Computed values

ZnLu<sub>2</sub>La in #99, on the lattice of LaSc2Zn; HSE06; calculated band gap: 0.00 eV
CuLaOS in #67; TPSS (remark: doubtful: it includes the strain energy of another functional's geometry); enthalpy of formation: -2.04 eV/atom
zinc-blende ZnTe; r2SCAN; volume per atom: 28.6 Å3/atom; vs experimental value: volume = 28.08 Å³/atom (diffraction)
Ga<sub>2</sub>NiO<sub>4</sub> in #164; rVV10; near-Fermi-level density of states (DOS, window half-width ≈ 0.2 eV): 0.167 states/eV per atom; DOS spin polarization near E<sub>F</sub>: 83.44 %; polycrystalline shear modulus in the Voigt-Reuss-Hill approximation: 47.77 GPa; VRH Young's modulus: 124.5 GPa; elastic stiffness constant C<sub>11</sub>: 243.3 GPa; elastic stiffness constant C<sub>12</sub>: 112.8 GPa
β-MnNi, +1.5% uniaxial strain along [111]; PBEsol; lowest q = 0 optical phonon frequency ν<sub>opt</sub> (minus sign if imaginary): 244.4 cm^-1
MoPt2-type Ni<sub>2</sub>V, -2.4% biaxial strain in the (001) plane; HSE12; volume per atom: 10.6 Å3/atom; vs experimental value: unstrained Ni2V (Immm): volume = 11.57 Å³/atom (diffraction)
AuYTe2 in R3m; r²SCAN+D3(BJ) (remark: without LO-TO splitting); highest phonon wavenumber at q = 0 (without LO–TO splitting): 218 cm^-1
NiMoGe in #74; HSE06 (remark: doubtful: it includes the strain energy of another functional's geometry); enthalpy of formation: -0.14 eV/atom
AlPt<sub>2</sub>MgCa in #119; PBEsol (remark: without LO-TO splitting); highest phonon wavenumber at q = 0 (without LO–TO splitting): 339 cm^-1
Al<sub>3</sub>Cd<sub>3</sub>Sb<sub>2</sub>AsSe<sub>3</sub> in #8; rSCAN; harmonic average of the effective mass of holes over crystal directions: 0.223 mₑ
Mn<sub>3</sub>B<sub>4</sub> in #71; r²SCAN-L; near-Fermi-level density of states (DOS, window half-width ≈ 0.4 eV): 0.441 states/eV per atom; DOS spin polarization near E<sub>F</sub>: 10.14 %; largest local spin magnetic moment μ<sub>spin</sub>: 2.209 μ_B; vs experimental value: ordered moment = 0.44 μB (orthorhombic, for Mn, 4.2 K, Mn II site)
In3GaPSb3 in R3m, at 0.5 GPa; PBEsol; volume per atom: 30.4 Å3/atom
SnCdPAs in #24; HSE06; calculated minimum direct energy gap: 0.697 eV
Cs<sub>3</sub>TeO<sub>4</sub>Cl in #215; MACE-MPA-0 (machine-learned potential); enthalpy of formation: -1.66 eV/atom
MoZnN<sub>2</sub> in #194, +1.5% biaxial strain in the (10-10) plane, other dimensions held; HSE06; mean nearest-neighbour distance: 2.124 angstrom; minimum first-shell coordination distance d<sub>min</sub> of Zn: 2.188 angstrom; longest Zn–neighbour distance in the first coordination sphere: 2.219 angstrom
ScAgGeS<sub>4</sub> in #82; r2SCAN; harmonic average of the effective mass of holes over crystal directions: 2.021 mₑ
Pt3SSe2Te3 in P3m1, +3% uniaxial strain along [1-100]; HSE06+D3(BJ); E<sub>strained</sub> − E<sub>unstrained</sub>: 8.464 meV per atom; axial stress under uniaxial loading (tensile positive): 4.448 GPa
Zn<sub>3</sub>Hg<sub>2</sub>MgTe<sub>6</sub> in #156; PBEsol; electron effective mass m*: 0.04 mₑ
SnGeSi6 in Pmm2; GFN1-xTB (tight binding); volume per atom: 23.3 Å3/atom
PdBaO<sub>3</sub> in #186, -2.4% uniaxial strain along [11-20]; r2SCAN; avg. transverse strain ε<sub>T</sub>: 0.535 %
CdSn<sub>2</sub>O<sub>2</sub>Cl<sub>2</sub> in #12; r2SCAN; calculated minimum direct energy gap: 2.623 eV
PF<sub>5</sub> in #194, at 1.5 GPa; HSE06+D3; theoretical density: 2.829 g/cm^3; mean nearest-neighbour distance: 1.550 angstrom; minimum first-shell coordination distance d<sub>min</sub> of F: 1.532 angstrom; longest F–neighbour distance in the first coordination sphere: 1.587 angstrom
BeZnPb2Sb3P in P1; PET-OMat-S (machine-learned potential) (remark: without LO-TO splitting); highest phonon wavenumber at q = 0 (without LO–TO splitting): 536 cm^-1
Sn2Ge2RuP4 in P1; HSE12s; harmonic average of the effective mass of holes over crystal directions: 0.331 mₑ; polycrystalline shear modulus in the Voigt-Reuss-Hill approximation: 71.04 GPa; VRH Young's modulus: 173.3 GPa; highest Gamma-point phonon wavenumber of the calculated cell: 405.3 cm^-1; VRH Poisson's ratio: 0.220; polycrystalline P-wave velocity: 5.912 km/s
Ca4AgZn in P4/mmm; r2SCAN; phonon-limited basal-plane resistivity at 300 K: 20.49 μΩ·cm; phonon contribution to the c-axis resistivity at 300 K: 14.29 μΩ·cm; λ<sub>ep</sub>: 0.294; electron mean free path at 300 K: 10.00 nm
ordered InP<sub>0.2</sub>Sb<sub>0.8</sub> in #160, -1.5% biaxial strain in the (0001) plane; BLYP; near-Fermi-level density of states (DOS, window half-width ≈ 0.2 eV): 0.063 states/eV per atom; E<sub>strained</sub> − E<sub>unstrained</sub>: 3.984 meV per atom; mean in-plane stress σ<sub>∥</sub> (positive = tensile): -1.157 GPa
Pt<sub>3</sub>ZrSi<sub>2</sub> in #191; LDA (VWN); calculated band gap: 0.00 eV
Ba2Ag2O3 in C2/m; PBEsol; volume per atom: 22.1 Å3/atom
Si in #11, at 6 GPa; PET-OMAD-S (machine-learned potential); volume per atom: 19.3 Å3/atom; vs experimental value: Si (Fd-3m) at ambient pressure: volume = 20.02 Å³/atom (diffraction)
Ag<sub>8</sub>Cr in #139; HSEsol; total magnetic moment per atom: 0.51 Bohr magnetons per atom
Sc<sub>6</sub>Se<sub>3</sub>Te<sub>2</sub>O in #12; PBEsol; bulk modulus B<sub>0</sub>: 79 GPa
VTiGe in #189; PBEsol; calculated band gap: 0.00 eV